DFT results

DFT-r2SCAN run on Cu3ZnAl2 (Imma) finished: density of states within about 0.4 eV of the Fermi level = 0.173 states/eV per atom
DFT-HSE06 run on In4GaTe4Se (Imm2, no. 44), neutral vacant Te site (site 1 of 4), supercell size: 30 atoms finished: density of states within about 0.4 eV of the Fermi level = 0.330 states/eV per atom
DFT-PBEsol run on SiO2 (Pmma, no. 51), neutral vacant Si site (site 2 of 2), 36-atom supercell, Si-rich conditions finished: formation energy = 16.3 eV
DFT-PBEsol run on InAl3As3Sb (Cm) finished: calculated band gap = 0.3 eV
DFT-HSE06 run on HgInAsSe (R3m), Cd substituting for In, 1 in 7 finished: calculated gap between filled and empty levels = 0.000 eV
DFT-r2SCAN run on CsPbBr3(100) surface (Cmcm, no. 63), film 4.5 angstroms in thickness finished: ionization potential = 6.1 eV [lab value: CsPbBr3 (orthorhombic perovskite, Pnma): ionisation energy 6.53 eV (film, UPS with fitted band onset)]
TASK run on ZrNbCN (P3m1, no. 156), Hf atom occupying a Zr lattice site (site 3 of 3), 16.7% Hf doping finished: density of states within about 0.4 eV of the Fermi level = 0.238 states/eV per atom
PET-OMAD-S (machine-learned potential) run on ScPdAuZn (F-43m, no. 216) finished: formation energy = -0.7 eV/atom
DFT-HSE06 run on TiWNi2Si2(010) surface (P2_1/m, no. 11), film 9.0 angstroms in thickness finished: calculated band gap = 0.0 eV
optB88-vdW run on NbPd5Ag2 (I4/mmm), Au substituting for Pd (next to 4 Ag, 2 Nb and 6 Pd), 1 in 20 finished: density of states within about 0.4 eV of the Fermi level = 0.504 states/eV per atom
DFT-HSE06 run on TaNi4Ga (C2/m), (100) surface, 6.4 Å film finished: work function = 4.7 eV
DFT-r2SCAN run on Mg2Pt4Al3Ga (Pmm2, no. 25) finished: calculated band gap = 0.0 eV
r2SCAN+rVV10 run on Pd3Ni3Ag2Sn4 (P2/m, no. 10), neutral vacant Ni site (11-fold site), supercell size: 24 atoms, reference: pure elements (remark: doubtful: it includes the strain energy of another functional's geometry) finished: formation energy = 0.1 eV
DFT-r2SCAN run on K2NiTe2 (C2/m, no. 12) finished: volume = 31 Å³/atom
r2SCAN+D3(BJ) run on ilmenite CdSnO3 (R-3, no. 148), C atom occupying an O lattice site, 1-in-24 replacement finished: net spin moment of the cell = 2 μB, largest spin moment on one atom = 1.075 μB
DFT (LDA) run on Ga3NAsSb(010) surface (Imm2, no. 44), film 9.8 angstroms in thickness finished: density of states within about 0.2 eV of the Fermi level = 0.193 states/eV per atom
DFT-HSE06 run on CdInGaGeN4 (I-4, no. 82) finished: volume = 13 Å³/atom
DFT-PBEsol run on NbNiAl2 (I-4m2, no. 119) finished: elastic constant C33 = 199.5 GPa, elastic constant C44 = 50.97 GPa, Poisson's ratio (Hill average) = 0.355
DFT-r2SCAN run on Al2Ge2O7 (P2_1/c, no. 14) finished: calculated smallest direct gap = 4.190 eV
DFT-r2SCAN run on Ba4HfO6 (R-3c, no. 167), Ta atom occupying a Hf lattice site, 1-in-4 replacement finished: lattice constant a = 10.39 Å, lattice constant c = 12.91 Å, change in volume per atom = 0.007 %
r2SCAN+SOC run on Ta3WMo2(101) surface (P4/mmm, no. 123), film 9.1 angstroms in thickness finished: work function = 3.8 eV
WC run on La2GeMoO8 (I-4, no. 82), neutral vacant O site (next to 1 Ge), supercell size: 24 atoms finished: calculated widest gap near the Fermi level = 1.001 eV, calculated gap between filled and empty levels = 1.001 eV
DFT-PBEsol run on TiIrGe (P6_3/mmc, no. 194), Ta atom occupying a Ti lattice site, 1-in-12 replacement finished: substitution energy = 0.9 eV
PBEsol+D3(BJ) run on Ga2TeSe (C2/m, no. 12), atomically thin sheet, N = 2 layers finished: electron effective mass = 0.18 m_e
rev-vdW-DF2 run on HfSe5 (Cmcm, no. 63) finished: calculated gap between filled and empty levels = 0.024 eV
DFT-HSE06 run on MgNi5, film with its surfaces parallel to the (010) planes, about 11 Å thick, with platinum in place of the outermost nickel finished: density of states within about 0.2 eV of the Fermi level = 0.293 states/eV per atom, spin polarisation near the Fermi level = 2.01 %, largest spin moment on one atom = 0.894 μB
r2SCAN+rVV10 run on Sc2Ge (P4/nmm, no. 129) finished: density of states within about 0.2 eV of the Fermi level = 0.608 states/eV per atom
rev-vdW-DF2 run on Ge2SSe (P2_1/c, no. 14) finished: formation energy = -0.3 eV/atom
DFT-HSE06 run on InBi3Te4(100) surface (I4/mmm, no. 139), film 6.4 angstroms in thickness finished: calculated band gap = 0.0 eV
HSE03 run on InSeO3F (P2_1/m, no. 11) finished: calculated smallest direct gap = 5.018 eV, hole mass (harmonic mean over directions) = 1.532 m_e
DFT (LDA) run on γ-CuTi-type TiAg, In atom occupying an Ag lattice site, 1-in-16 replacement (remark: doubtful: it includes the strain energy of another functional's geometry) finished: substitution energy = -0.3 eV
DFT-r2SCAN run on ScTi2Co3 (P4/mmm), (110) surface, 8.4 Å film (remark: doubtful) finished: magnetic moment = 0.2 μB/atom